Calculated properties

At the PBE+D3(BJ) level, a Br atom occupying a Se lattice site (Br_Se) (next to 3 Ta) in hexagonal TaMoSe4 (tantalum molybdenum selenide) (P-6m2) (1 of 16 replaced) shows a density of states within about 0.4 eV of the Fermi level of 0.251 states/eV per atom. According to DFT-PBEsol, a neutral Si vacancy (V_Si) (next to 3 Si and 1 Sn) in trigonal Si3Ge2Sn (P3m1) (vs. pure elements, 24 atoms/cell) has a formation energy of 1.13 eV. According to revPBE, the (111) surface plane of cubic Cs2SnCl6 (cesium chlorostannate) (Fm-3m) (t_film = 11.5 Å) has a calculated smallest direct gap of 2.836 eV. Experiment gives bulk Cs2SnCl6 (Fm-3m) an optical gap of 4.53 eV (powder, diffuse reflectance). At the DFT-PBEsol level, a neutral Ti antisite on the Ca site (Ti_Ca) in cubic perovskite calcium titanium trioxide (cell size N_atoms = 40) shows a mean outward shift of the defect site's first shell of neighbours of -0.039 Å and a largest shift of a host atom of 0.039 Å. At the Stillinger-Weber (force field) level, monoclinic Cd3HgS2Se2 (Cm) shows a volume of 26.3 Å³/atom. According to LAK, trigonal TaNbW2C4 (tantalum niobium tungsten carbide) (P3m1) has a density of states within about 0.4 eV of the Fermi level of 0.325 states/eV per atom. At the vdW-DF2 level, the (001) surface of CoNiAl2 (P21) (18.3 Å film) (remark: doubtful: it includes the strain energy of another functional's geometry) shows a surface energy of 2.00 J/m2. According to DFT-PBE, the (100) surface plane of tetragonal Co2ZrSi2 (cobalt zirconium silicide) (I4/mmm) (t_film = 5.6 Å) (remark: doubtful: it includes the strain energy of another functional's geometry) has a surface energy of 2.70 J/m2. According to DFT (LDA), SnGeS4 (I41/a) has a volume of 22.5 Å³/atom. According to DFT-PBEsol, a neutral Al vacancy (next to 11 Al and 1 Ni) in NiAl7 (P-1) (32-atom cell, Ni-rich) has a formation energy of 0.47 eV. At the optB88-vdW level, the (11-20) surface plane of trigonal MgZnPI (P3m1) (t_film = 8.5 Å) shows an ionization potential of 5.63 eV. According to SevenNet-0 (machine-learned potential), the (010) surface plane of orthorhombic GaTaO4 (gallium orthotantalate) (Pmc21) (t_film = 10.0 Å) has a surface energy of 0.30 J/m2. At the PBE+D3(BJ) level, monoclinic SeS2 (selenium disulphide) (C2) shows a lattice constant a of 7.472 Å, a lattice constant b of 3.991 Å and a lattice constant c of 4.677 Å. At the DFT (LDA) level, the (001) surface plane of tetragonal LiCoAs (lithium cobalt arsenide) (P4/nmm) (t_film = 18.2 Å) shows a density of states within about 0.2 eV of the Fermi level of 0.823 states/eV per atom. According to DFT (LDA), a neutral As vacancy (site 3 of 3) in In6N2As3Sb (P3m1) (36-atom cell, from the pure elements) (remark: doubtful) has a formation energy of 1.47 eV. According to DFT-PBEsol, the (100) surface of TiSi (Cmmm) (16.3 Å film) has a surface energy of 1.73 J/m2. At the SevenNet-l3i5 (machine-learned potential) level, TiV2NbO8 (Pmmm) shows a volume of 11.1 Å³/atom. According to DFT (r2SCAN), Ga3AlP4 (Amm2) has a formation energy of -0.58 eV/atom. At the DFT-PBE level, SnGeO4 (P21/c) shows a lattice constant a of 5.541 Å, a lattice constant b of 4.693 Å, a lattice constant c of 5.556 Å, a density of 6.351 g/cm³, a mean distance to the nearest neighbour of 1.936 Å and a β of the conventional cell of 112.5 °. According to DFT-PBEsol, a neutral Pb vacancy (V_Pb) (site 4 of 5) in monoclinic Pb5HfTi4O15 (lead hafnium titanium oxide) (Cm) (cell size N_atoms = 25) (remark: doubtful) has a net spin moment of the cell of 0.306 μB and a largest spin moment on one atom of 0.052 μB. At the DFT-PBE level, tetragonal ordered Hf0.5Zr0.5N (P4/nmm) shows a density of states within about 0.4 eV of the Fermi level of 0.305 states/eV per atom. At the PBE+D3 level, monoclinic InAl2GaAsPSb2 (Cm) shows a hole mass (harmonic mean over directions) of 0.116 m_e. According to DFT-PBE, a Sb atom occupying a Si lattice site (Sb_Si) in hexagonal Nb4C3Si (P63/mmc) (25% Sb-doped) has a density of states within about 0.4 eV of the Fermi level of 0.434 states/eV per atom. According to PET-OMat-S (machine-learned potential), the (010) surface plane of orthorhombic CuSe2 (copper diselenide) (Pnnm) (t_film = 15.3 Å) has a surface energy of 0.13 J/m2.